First-principles data

Task: estimate the HSE06 result for the (110) facet of Cd2SSe in #141 (3.9 Å film).
Answer: computed band gap 1.85 eV

Task: estimate the HISS result for the (0001) surface of Pd3Te2 in R32 (5.3 Å film).
Answer: computed band gap 0.00 eV

Task: estimate the PBEsol+SOC result for U2SiGeO8 in #82 (remark: doubtful).
Answer: computed band gap 0.00 eV

Task: estimate the HSE06 result for the (101) facet of W5Si3-type pentavanadium trisilicide (10.4 Å film).
Answer: computed band gap 0.00 eV
In experiments on bulk V5Si3 (I4/mcm), the band gap is 0 eV (metallic, no gap).

Task: estimate the HSE06 result for Cs3TlCd2Ti2O8 in #81.
Answer: computed band gap 4.09 eV

Task: estimate the HSE06 result for the (11-20) facet of YAgSe2 in #164 (12.1 Å film).
Answer: computed band gap 2.37 eV

Task: estimate the HSE06 result for K2PdTe2 in Cmc21.
Answer: computed band gap 1.58 eV

Q: What does HSE06 give for the (100) facet of Ga2STe2 in #44 (8.2 Å film)?
A: The computed band gap is 2.35 eV.

Q: What does HSE06 give for BeCd2O3 in #36?
A: The computed band gap is 2.20 eV.

Q: What does PBEsol give for the (110) facet of FeCo4Al5 in #123 (6.0 Å film)?
A: The computed band gap is 0.00 eV.

Task: estimate the HSE06 result for the (110) facet of Mg2NiAg in #123 (19.5 Å film).
Answer: computed band gap 0.00 eV

Task: estimate the r²SCAN+D3(BJ) result for an atomically thin sheet of TiBr2 (titanium(II) bromide) in #12 (2 layers).
Answer: computed band gap 0.28 eV

Q: What does LC-ωPBE give for Zn4STe3 in #8?
A: The computed band gap is 5.95 eV.

Task: estimate the LDA result for an atomically thin sheet of Ga2Te5 (digallium pentatelluride) in #36 (2 layers).
Answer: computed band gap 0.71 eV
In experiments on Ga2Te5 (I4/m), the smallest direct gap is 1.36 eV (film, optical absorption corrected for scattering).

Q: What does HSE06 give for the (100) surface of PdGeBi in C2/m (17.5 Å film)?
A: The computed band gap is 0.00 eV.

Task: estimate the HSE06 result for Cu2ZnGeTe4 in #5.
Answer: computed band gap 0.49 eV

Q: What does LDA give for the (010) facet of CuPS in #62 (8.8 Å film)?
A: The computed band gap is 0.00 eV.

Q: What does r2SCAN give for the (100) facet of CoPt2 in #139 (4.0 Å film)?
A: The computed band gap is 0.00 eV.

Task: estimate the HISS result for a (100)-oriented film of Fe4Ni5 (about 11 Å thick ({110} on the underlying cubic axes)).
Answer: computed band gap 0.00 eV

Q: What does HSE06 give for the (110) facet of AgAt (silver astatide) in #216 (7.0 Å film)?
A: The computed band gap is 2.34 eV.

Q: What does HSE06 give for a (010)-oriented film of SrAu2AgGe (about 9 Å thick ({100} on the underlying tetragonal axes))?
A: The computed band gap is 0.00 eV.

Task: estimate the r²SCAN+rVV10 result for Hf3Ti3CoSb2 in #189.
Answer: computed band gap 0.00 eV

Q: What does TM give for TiV2Ir in #216?
A: The computed band gap is 0.00 eV.

Q: What does PBEsol give for a (101) film of LaYAu4 (about 10 Å thick)?
A: The computed band gap is 0.00 eV.